Computed values

Compound, Symmetry, Case, Theory, Remark, Result, expt.
NaSnN, P63mc, "(11-20) surface, 5.0 Å film", DFT-HSE06, -, calculated E_g 1.0 eV, -
monoclinic Si4TaTi, "C2, #5", "Ge_Si center (site 1 of 4), sublattice concentration 1/20", DFT-PBEsol, -, N(E) within ~0.4 eV of E_F 0.423 states/eV per atom, -
bcc Fe, Im-3m, "Mn substituting for Fe, 12.5% Mn", revPBE, -, N(E) within ~0.4 eV of E_F 1.040 states/eV per atom; spin polarization around the Fermi energy 43.57 %; net μ_spin per cell 15.71 μB; largest single-site spin moment (m_max) 2.143 μB, -
rocksalt ClCs, "Fm-3m, #225", "(110) slab, film thickness 17.5 Å", DFT-PBEsol, doubtful: it includes the strain energy of another functional's geometry, surface energy 0.2 J/m2, -
monoclinic Ni3PdRu4Si4, "Pm, #6", "neutral Pd_Si center (next to 2 Ni, 2 Pd and 5 Ru), supercell size: 24 atoms, reference: pure elements", SevenNet-0 (machine-learned potential), -, E_form 2.3 eV, -
trigonal PtS2Se2Ti, "P-3m1, #164", "Fe_Ti center, sublattice concentration 1/4", rev-vdW-DF2, -, N(E) within ~0.4 eV of E_F 0.459 states/eV per atom; spin polarization around the Fermi energy -22.62 %; net μ_spin per cell 1.18 μB; largest single-site spin moment (m_max) 1.237 μB, -
monoclinic MgO3Si, "C2/m, #12", "(001) slab, film thickness 11.1 Å", DFT-r2SCAN, -, ionization energy 6.3 eV, -
SnF2, Fm-3m, -, DFT-PBE, -, volume per atom 17 Å³ per atom, SnF2 (P212121): volume 18.11 Å³/atom (diffraction)
orthorhombic AuGe4Pd3Sr2, "C222, #21", -, SCAN, -, N(E) within ~0.4 eV of E_F 0.471 states/eV per atom, -
Ga2AlP3, P3m1, "(11-20) surface, 5.7 Å film", DFT (LDA), -, surface energy 1.1 J/m2, -
trigonal CGe2Sn3, "P3m1, #156", -, DFT-PBE, -, N(E) within ~0.4 eV of E_F 0.167 states/eV per atom, -
TiCu, Pnma, "(100) surface, 10.4 Å film", DFT-r2SCAN, -, N(E) within ~0.2 eV of E_F 1.230 states/eV per atom, -
trigonal ordered Cd0.5Hg0.5Te, "P3m1, #156", "(11-20) slab, film thickness 4.6 Å", DFT-r2SCAN, -, surface energy 0.2 J/m2, -
cubic Cu4Sc3Y, "Im-3m, #229", -, WC, -, N(E) within ~0.4 eV of E_F 0.805 states/eV per atom, -
diamond cubic Si, -, -, HSE06@PBE, -, calculated E_g 1.2 eV, band gap 1.11 eV (300 K)
trigonal GeMoO6Sr, "P312, #149", -, PET-OMat-S (machine-learned potential), -, "elastic tensor component C44 32.44 GPa; VRH Poisson's ratio 0.313; speed of sound (longitudinal, polycrystalline) 5.709 km/s; shear sound speed (polycrystalline) 2.976 km/s; Debye temperature (elastic) 413.0 K", -
rhombohedral CIn2O, "R3m, #160", -, DFT-PBE, -, a-axis lattice constant 3.677 angstrom; lattice constant c 17.55 angstrom, -
monoclinic NiPdPt4Si3, "Pm, #6", -, DFT-r2SCAN, -, N(E) within ~0.4 eV of E_F 0.219 states/eV per atom, -
Pt2GeSi, Pmma, -, LDA (VWN), -, N(E) within ~0.2 eV of E_F 0.184 states/eV per atom, -
tetragonal ordered InSb0.5As0.25P0.25, "P-42m, #111", -, DFT-PBE, -, a-axis lattice constant 6.348 angstrom; lattice constant c 6.375 angstrom, -
InGa2Al2Sb5, R3m, -, DFT-PBE, doubtful: the gap is so narrow that the bands may be crossed or inverted, calculated minimum vertical band gap 0.085 eV, -
orthorhombic ordered In0.5Ga0.5P, "Pmn2_1, #31", -, DFT-PBEsol, -, a-axis lattice constant 3.989 angstrom; b 8.020 angstrom; lattice constant c 5.650 angstrom; density 4.529 g/cm^3; mean nearest-neighbor separation 2.396 angstrom; minimum interatomic distance 2.351 angstrom, -
orthorhombic ordered Mg0.5Cd0.5S0.25Se0.25Te0.5, "Pmm2, #25", -, WC, doubtful: it includes the strain energy of another functional's geometry, ΔH_f -0.8 eV atom⁻¹, -
CdZn2Te3, P3m1, "(11-20) surface, 8.7 Å film", SevenNet-0 (machine-learned potential), -, surface energy 0.2 J/m2, -